| Crystal | Symmetry | Case | Functional | Remark | Result | experiment |
|---|---|---|---|---|---|---|
| CsInS2 | I4/mcm, tetragonal | - | PBEsol | - | energy of formation -1.0 eV/atom | - |
| TiPdCu | I4mm | on the lattice of HfPdCu | optPBE-vdW | - | density of states within about 0.2 eV of the Fermi level 0.703 states/eV per atom; mean Fermi velocity 2.647 10⁵ m/s | - |
| Cu3Si | P63/mmc, hexagonal | - | r²SCAN+rVV10 | - | volume 12 Å³/atom | - |
| ZnTlAsSe | R3m, rhombohedral | - | PBEsol | - | bulk modulus 52 GPa | - |
| Ga2BP3 | Cmc21, orthorhombic | +1.5% strain along the [010] axis, no transverse cell relaxation | r2SCAN | - | static permittivity 11 | - |
| NaLiRaSnSe4 | I-4, tetragonal | uniaxial strain ε = +1.2% along [001] | HSE06 | - | calculated smallest direct gap 2.985 eV | - |
| cubic perovskite BaFeO3 | - | - | LDA | - | net moment 0.7 μB/atom | saturation moment per atom = 0.7 μB (cubic perovskite, powder, in a saturating field, magnetisation) |
| In2B2P3Sb | R3m, rhombohedral | - | BLYP | - | density of states within about 0.2 eV of the Fermi level 0.036 states/eV per atom | - |
| CuAgHgI4 | I-4, tetragonal | - | SevenNet-l3i5 (machine-learned potential) | - | volume 38 Å³/atom | - |
| Zn7S2Te5 | R3m, rhombohedral | - | PET-MAD-S 1.6 (machine-learned potential) | - | volume 26 Å³/atom | - |
| BaHfS3 | R-3c, rhombohedral | - | r²SCAN+D3(BJ)-ATM | doubtful | hole mass (harmonic mean over directions) 0.359 m_e | - |
| Pd2AgS3 | P-3m1 | - | PBEsol | - | elastic constant C44 19.87 GPa; Poisson's ratio (Hill average) 0.363; longitudinal speed of sound in a polycrystal 3.918 km/s; transverse speed of sound in a polycrystal 1.815 km/s; elastic Debye temperature 233.9 K | - |
| Ti4MoCu3 | P4/mmm, tetragonal | - | PBEsol+SOC | - | density of states within about 0.2 eV of the Fermi level 1.017 states/eV per atom; largest spin moment on one atom 0.545 μB; largest orbital moment on one atom, in size 0.005 μB | - |
| CaGa4 | I4/mmm | on the lattice of BaGa4 | HSE06 | - | calculated band gap 0.0 eV | - |
| BeCd2Te3 | P3m1, trigonal | biaxially strained by +1.2% in the (0001) plane | PBEsol | without LO-TO splitting | top optical phonon 470 cm-1 | - |
| Rh4Ni | Immm, orthorhombic | - | rVV10 | - | calculated band gap 0.0 eV | - |